CsBiNb2O7 (cesium bismuth niobium oxide) (space group P4/mmm, tetragonal) / HSE06@PBE / calculated smallest direct gap 4.090 eV
ordered Sn0.25Ge0.75S (space group Pm, monoclinic) / GW (G0W0@PBE) / calculated smallest direct gap 1.562 eV; vs experimental value: Sn0.25Ge0.75S (Pnma): smallest direct gap = 1.43 eV (nanostructure, diffuse reflectance)